Calculated properties

1. PdPtGe [#6]: PBEsol a-axis length 6.597 angstrom, cell length b 3.554 angstrom, c-axis lattice parameter 6.624 angstrom, cell angle beta (conventional cell) 119.6 deg
2. ZrTaC2 [#166], Mn-on-Zr substitution, 1 out of 7: PBE a-axis length 3.214 angstrom, c-axis lattice parameter 15.86 angstrom, mean dopant-site bond length (CN = 6) 2.255 angstrom, ΔV/V (per-atom volumes) -1.641 %
3. defect chalcopyrite HgGa2Se4, Sn-on-Ga substitution (site 2 of 2), 1 out of 10: PBEsol a-axis length 5.731 angstrom, c-axis lattice parameter 11.00 angstrom, mean dopant-site bond length (CN = 4) 2.706 angstrom, ΔV/V (per-atom volumes) 1.229 %
4. ordered Sn0.25Si0.25Ge0.5 [#156]: PBE a-axis length 4.179 angstrom, c-axis lattice parameter 13.70 angstrom
5. CdAl2Se4 [#141], Zn-on-Cd substitution, 1 out of 4: PBEsol a-axis length 7.608 angstrom, c-axis lattice parameter 10.75 angstrom, mean dopant-site bond length (CN = 4) 2.473 angstrom, ΔV/V (per-atom volumes) -1.779 %
6. Cd2SiMoO7 [#8]: PBEsol a-axis length 6.618 angstrom, cell length b 9.148 angstrom, c-axis lattice parameter 5.070 angstrom
7. ordered GaTe0.5Se0.5 [#186]: PBE+D3(BJ) a-axis length 3.937 angstrom, c-axis lattice parameter 16.41 angstrom
8. PtInGa [#216]: PBEsol a-axis length 6.162 angstrom
9. ordered Ta0.5Nb0.5C [#187], vanadium-on-Nb substitution, 1 out of 8: r2SCAN a-axis length 3.682 angstrom, c-axis lattice parameter 4.409 angstrom, mean dopant-site bond length (CN = 5) 2.088 angstrom, ΔV/V (per-atom volumes) -1.185 %
10. sulphotsumoite (Bi3Te2S): PBE+D3(BJ) a-axis length 4.315 angstrom, c-axis lattice parameter 23.14 angstrom [experimental value: a = 4.316, c = 23.43 Å (X-ray diffraction)]
11. CdGeP2 [#160]: PBEsol a-axis length 4.008 angstrom, c-axis lattice parameter 19.59 angstrom
12. In4GaAl2P7 [#160]: PBEsol a-axis length 4.028 angstrom, c-axis lattice parameter 69.19 angstrom
13. CdSe, (110) surface slab, thickness ≈ 8 Å: PBEsol a-axis length 3.979 angstrom, cell length b 5.627 angstrom, mean NN distance 2.652 angstrom, thickness excluding van der Waals radii 6.199 angstrom
14. KNaH2SeS [#6]: r2SCAN a-axis length 4.266 angstrom, cell length b 5.105 angstrom, c-axis lattice parameter 6.281 angstrom, density 2.156 g/cm3, mean NN distance 1.894 angstrom, average distance between each S atom and its closest neighbour 1.346 angstrom
15. Tl3SbTe3 [#160], Zn-on-Tl substitution, with 8.33% zinc: r2SCAN a-axis length 11.11 angstrom, c-axis lattice parameter 7.366 angstrom, mean dopant-site bond length (CN = 12) 3.878 angstrom, ΔV/V (per-atom volumes) 0.326 %
16. ordered Ga0.25Al0.75N [#215]: PBEsol a-axis length 4.407 angstrom, density 4.011 g/cm3, mean NN distance 1.902 angstrom, avg. distance from Ga to its 4 NNs 1.949 angstrom
17. YNi2B2C [#139]: PBEsol a-axis length 3.502 angstrom, c-axis lattice parameter 10.32 angstrom, density 6.294 g/cm3, mean NN distance 1.846 angstrom, minimum atomic pair distance r_min 1.492 angstrom [experimental value: a = 3.528, c = 10.546 Å (polycrystal, X-ray diffraction)]
18. Li9Ge4 [#194]: PBE a-axis length 4.472 angstrom, c-axis lattice parameter 23.81 angstrom, density 2.843 g/cm3, mean NN distance 2.606 angstrom, avg. distance from Ge to its 11 NNs 2.805 angstrom [experimental value: Li9Ge4 (Cmcm): density 2.71 g/cm³ (single crystal, X-ray density, X-ray diffraction)]
19. Ag9Au5 [#156]: PBEsol a-axis length 2.878 angstrom, c-axis lattice parameter 32.80 angstrom
20. HfZrO4 [P-4m2]: PBE a-axis length 3.606 angstrom, c-axis lattice parameter 5.255 angstrom
21. stannite Cu2ZnGeTe4, Au-on-Zn substitution, 1 out of 4: r2SCAN a-axis length 6.026 angstrom, c-axis lattice parameter 12.00 angstrom, mean dopant-site bond length (CN = 4) 2.704 angstrom, ΔV/V (per-atom volumes) 0.080 %
22. NaO [P31m], F substituting for O (site 1 of 2), 1 in 18: r2SCAN a-axis length 6.100 angstrom, c-axis lattice parameter 4.524 angstrom, mean nearest-neighbor distance d_NN of the dopant site 2.274 angstrom, ΔV/V (per-atom volumes) 0.773 %
23. PtNiGeSi [Pmn21], Ag substituting for Pt, 1 in 8: PBEsol a-axis length 3.501 angstrom, cell length b 5.532 angstrom, c-axis lattice parameter 5.850 angstrom, mean dopant-site bond length (CN = 10) 2.656 angstrom, ΔV/V (per-atom volumes) 0.623 %
24. Ti2GaAs3 [#187], Ge-on-As substitution (next to 3 Ga and 3 Ti), 1 out of 12: r2SCAN a-axis length 3.763 angstrom, c-axis lattice parameter 8.985 angstrom, mean dopant-site bond length (CN = 6) 2.549 angstrom, ΔV/V (per-atom volumes) -5.493 %